Calculations on Ru<sub>2</sub>CoAl<sub>3</sub> in Cmmm, No. 65 with HISS yield a computed E<sub>g</sub> of 0.00 eV. With DFT-PBEsol, we obtain for CaMg<sub>2</sub>CdO<sub>4</sub> in Cmmm, No. 65 (-3% biaxial strain in the (001) plane) (remark: doubtful: two programs disagree under PBEsol) a lowest zone-center optical phonon frequency (negative if imaginary) of 135.8 cm⁻¹. With DFT-HSE06, we obtain for TiWMo2Si8 in P4/mmm (remark: without LO-TO splitting) a maximum zone-center phonon frequency (no LO-TO splitting) of 442 cm⁻¹. Calculations on Y<sub>2</sub>LuCd<sub>3</sub> in P-3m1, No. 164 with PET-OMat-S (machine-learned potential) yield a volume per atom of 25.9 Å3/atom. Calculations on Cd<sub>2</sub>Mg<sub>2</sub>S<sub>3</sub>Se in R3m, No. 160 with GW (G0W0 from PBE) yield a computed E<sub>g</sub> of 2.78 eV. With GLLB-SC, we obtain for h-BN in P63/mmc (+1.5% shear strain between [11-20] and [1-100]) a computed minimum direct band gap of 7.553 eV. Experimentally, BN (hexagonal (layered), P63/mmc) has a smallest direct gap of 6.42 eV (film, 300 K, photocurrent excitation spectroscopy). Calculations on YSO in Cmce, No. 64 with DFT-HSE06 yield a shear sound speed (polycrystalline) of 3.425 km/s and an elastic-constant Debye temperature T<sub>D</sub> of 446.8 K. Calculations on zinc fluorotitanate (ZnTiF<sub>6</sub>) in Fm-3m, No. 225 (-3% biaxial strain in the (001) plane) with DFT-PBEsol yield a computed E<sub>g</sub> of 4.14 eV. Calculations on InGeS3 in C2/m (-1% biaxial strain in the (001) plane) with HISS yield a computed E<sub>g</sub> of 1.97 eV. Calculations on ScPd<sub>5</sub>Al<sub>4</sub> in P4/mmm, No. 123 with DFT-PBEsol yield a volume per atom of 14.7 Å3/atom. Calculations on ZnCu in P-6m2 with DFT-r2SCAN yield a volume per atom of 12.5 Å3/atom. When ZnCu (Pm-3m) is measured, the volume is 12.77 Å³/atom (diffraction). Calculations on CaScLi2Ga2 in P-3m1 (+4.5% biaxial strain in the (0001) plane) with BEEF-vdW (remark: doubtful: the pseudopotential, basis or grid may have caused an error) yield a lowest zone-center optical phonon frequency (negative if imaginary) of 50.77 cm⁻¹. With DFT-HSE06, we obtain for MgScGe<sub>2</sub> in P4/mmm, No. 123 a mean density of states in a window of roughly ±0.2 eV centred on E<sub>F</sub> of 0.384 states/eV per atom, a modulus of rigidity (Hill average) of 24.21 GPa, a modulus of elasticity (Hill average) of 65.58 GPa, an elastic constant C<sub>11</sub> of 90.90 GPa, an elastic constant C<sub>12</sub> of 68.77 GPa and an elastic constant C<sub>13</sub> of 52.23 GPa. With r2SCAN+D3(BJ)-ATM, we obtain for BeHF in I212121 an ε<sub>∞</sub> (isotropic average) of 2.077 and a mean long-wavelength refractive index of 1.441. Calculations on magnesium carbodiimide (MgCN<sub>2</sub>) in R-3m, No. 166 (-1% uniaxial strain along [11-20]) with DD-r2SCANH yield a computed E<sub>g</sub> of 6.39 eV. With DFT (LDA), we obtain for magnesium hafnate (MgHfO<sub>3</sub>) in R-3, No. 148 a CBM effective mass of 1.97 m0.